Calculated properties

Crystal, Symmetry, System, Method, Remark, Result, lab value
Zr5Bi3As, P63/mcm, -, MACE-MPA-0 (machine-learned potential), -, lowest zone-centre optic mode frequency (negative when imaginary) 60.93 cm-1, -
GeBi4Te7, P-3m1, +3% biaxial strain in the (0001) plane, HSE03, "doubtful: the step to a band edge, which was taken from another method's bands, may not hold here", calculated minimum vertical band gap 0.458 eV, unstrained GeBi4Te7 (P-3m1): band gap = 0.21 eV (electrical resistivity)
Fe4CoNi3, I4/mmm, -1.5% uniaxial strain along [001], PBEsol, -, magnetic moment per atom 1.67 μ_B/atom, -
A15 Nb3Pt, Pm-3n, -1% uniaxial deformation along [110], PBEsol, -, N(E) within ~0.2 eV of EF 1.201 states/eV per atom; strain energy per atom 1.227 meV/atom; uniaxial stress (tension positive) -2.150 GPa, -
Ga2PAs, Pmc2_1, +1.2% uniaxial deformation along [010], HSE06@PBE, -, calculated minimum vertical band gap 1.502 eV, "GaP0.5As0.5 (alloy, F-43m): smallest direct gap = 2.04 eV (polycrystal, 1e+17 carriers per cm³, 300 K, electroreflectance)"
Mn3GaN, P4/mmm, -, PBEsol, not the ground state, volumetric mass density 7.886 g cm⁻³; mean nearest-neighbor separation 2.024 Å; lattice parameter a 3.745 Å; lattice parameter c 3.731 Å; mean bond length between the Ga site and its 12 nearest neighbours 2.645 Å, -
Tl2SnPbI6, P4/mmm, -, PET-MAD-S 1.6 (machine-learned potential), -, enthalpy of formation -0.70 eV per atom, -
PbZrO2Se, P4/mmm, at 6 GPa, PBE, -, effective mass of electrons 0.13 m0, -
BiSc2InN4, P4/mmm, -, optB86b-vdW, -, N(E) within ~0.2 eV of EF 0.131 states/eV per atom, -
CuBeP, P4/nmm, -, PBE, -, calculated bandgap 0.00 eV, -
ScNi6AsP3, P-6m2, -, WC, -, volume per atom 12.2 Å³/atom, -
AlB2-type VB2, P6/mmm, -0.8% uniaxial deformation along [1-100], PBE, -, lattice parameter a 2.979 Å; lattice parameter c 3.034 Å; volumetric mass density 5.143 g cm⁻³; mean nearest-neighbor separation 1.909 Å; smallest first-neighbour distance of boron 1.719 Å; longest B bond length in the first coordination shell 1.726 Å, "unstrained VB2 (AlB2 type, P6/mmm): density = 5.1 g/cm³ (X-ray density); unstrained VB2 (P6/mmm): a = 2.99, c = 3.054 Å (polycrystal, X-ray diffraction)"